Task: estimate the DFT-HSE06 result for Pd$_{2}$NiCo [#187].
Answer: cell volume per atom 13.9 Å³/atom

Q: What does PET-OMat-S (machine-learned potential) give for cubic perovskite FeSrO$_{3}$?
A: The cell volume per atom is 11.9 Å³/atom.

Q: What does HSE06+D3(BJ) give for C18Br6 [Fdd2] (at 4.5 GPa)?
A: The cell volume per atom is 15.7 Å³/atom.
In experiments on C18Br6 (Fdd2) at ambient pressure, the volume is 19.28 Å³/atom (150 K, diffraction).

Q: What does DFT-PBEsol give for Al$_{3}$CoRh$_{2}$ [#123]?
A: The cell volume per atom is 12.5 Å³/atom.

Task: estimate the DFT-PBEsol result for CuAgAl2Te4 [P1] (+2% (001) biaxial strain).
Answer: cell volume per atom 29.2 Å³/atom

Q: What does PBEsol+D3(BJ) give for cubic antiperovskite Ca3GeO [Pm-3m] (at 2 GPa)?
A: The cell volume per atom is 19.0 Å³/atom.
When Ca3GeO (Pm-3m) at ambient pressure is measured, the volume is 21.14 Å³/atom (diffraction).

Task: estimate the r2SCAN+D3(BJ) result for C$_{18}$H$_{10}$Cl$_{2}$O$_{2}$S$_{2}$ [#2] (pressure: 0.5 GPa).
Answer: cell volume per atom 10.6 Å³/atom
In the lab, C18H10Cl2O2S2 (P-1) at ambient pressure shows a volume of 11.20 Å³/atom (130 K, diffraction).

Q: What does DFT-PBEsol give for GeSi$_{2}$O$_{6}$ [#21] (biaxially strained by -0.8% in the (001) plane)?
A: The cell volume per atom is 14.8 Å³/atom.

Task: estimate the DFT-PBEsol result for Ga2Al5P7 [R3m].
Answer: cell volume per atom 20.4 Å³/atom

Q: What does DFT-HSE06 give for Pb4CdS3Se2 [R3m] (+0.75% biaxial strain in the (11-20) plane)?
A: The cell volume per atom is 26.4 Å³/atom.

Task: estimate the DFT-HSE06 result for Zn$_{3}$PbSSe$_{3}$ [#25] (+1% [010] uniaxial strain).
Answer: cell volume per atom 25.6 Å³/atom

Task: estimate the DFT-HSE06 result for Pb$_{5}$CoGd [#123].
Answer: cell volume per atom 27.4 Å³/atom

Q: What does DFT-HSE06 give for TaAg$_{3}$SSe$_{3}$ [#160] (biaxially strained by +1% in the (11-20) plane)?
A: The cell volume per atom is 30.9 Å³/atom.

Q: What does DFT-r2SCAN give for Be$_{4}$MgSSe$_{4}$ [#160] (biaxially strained by +1% in the (10-10) plane)?
A: The cell volume per atom is 18.5 Å³/atom.

Task: estimate the DFT-r2SCAN result for Bi$_{4}$Ca$_{4}$Sr$_{3}$BaS$_{2}$ [#38].
Answer: cell volume per atom 34.7 Å³/atom

Task: estimate the PET-OMat-S (machine-learned potential) result for Cu$_{7}$S$_{5}$SeTe [#160].
Answer: cell volume per atom 19.0 Å³/atom

Task: estimate the DFT-r2SCAN result for MgCd2ZnTe4 [R3m].
Answer: cell volume per atom 33.2 Å³/atom

Task: estimate the r2SCAN+D3(BJ) result for Sc2OIBr [C2/m].
Answer: cell volume per atom 23.5 Å³/atom

Q: What does OFR2 give for BiPd$_{2}$Te [#187]?
A: The cell volume per atom is 21.7 Å³/atom.

Q: What does DFT-r2SCAN give for GaAl3BAs5 [R3m] (R3m order with 29% unlike pairs)?
A: The cell volume per atom is 21.1 Å³/atom.

Task: estimate the DFT-PBEsol result for CeAsSb [#129].
Answer: cell volume per atom 24.4 Å³/atom

Q: What does DFT-PBEsol give for CuAg$_{9}$ [#83] (biaxially strained by +3% in the (100) plane)?
A: The cell volume per atom is 16.4 Å³/atom.

Q: What does DFT-HSE06 give for Sn$_{4}$AuSb [#166]?
A: The cell volume per atom is 28.1 Å³/atom.

Q: What does DFT-HSE06 give for SnPbO$_{3}$ [#140] (biaxially strained by -1.5% in the (001) plane)?
A: The cell volume per atom is 13.2 Å³/atom.
Experimentally, unstrained SnPbO3 (Fd-3m) has a volume of 15.39 Å³/atom (diffraction).

Task: estimate the PET-OMat-S (machine-learned potential) result for MgAl2Se4 [Ima2] (Ima2 order).
Answer: cell volume per atom 25.7 Å³/atom

Q: What does DFT-r2SCAN give for Au$_{9}$CuAg$_{2}$ [#12] (biaxially strained by +0.75% in the (100) plane)?
A: The cell volume per atom is 17.1 Å³/atom.

Q: What does DFT-PBEsol give for ZnAg$_{3}$YLa [#8] (biaxially strained by -2% in the (100) plane)?
A: The cell volume per atom is 21.2 Å³/atom.

Q: What does PET-OMAD-S (machine-learned potential) give for HgSr$_{2}$Ge [#123] (33% unlike-species pairs, P4/mmm ordering)?
A: The cell volume per atom is 28.6 Å³/atom.

Q: What does DFT-r2SCAN give for Au$_{3}$Sr$_{4}$Sb [#139] (biaxially strained by -1% in the (001) plane)?
A: The cell volume per atom is 28.8 Å³/atom.

Task: estimate the vdW-DF2 result for FeIrCaP$_{2}$ [#119] (remark: doubtful: it relaxed to a cell whose proportions differ from the given one's by over 8%).
Answer: cell volume per atom 17.8 Å³/atom

Q: What does DFT-PBEsol give for CdSiO$_{3}$ [#167]?
A: The cell volume per atom is 9.2 Å³/atom.
As measured, CdSiO3 (P21/c) has a volume of 12.62 Å³/atom (293 K, diffraction).

Q: What does DFT-PBEsol give for MgCd2HgS4 [P3m1]?
A: The cell volume per atom is 24.4 Å³/atom.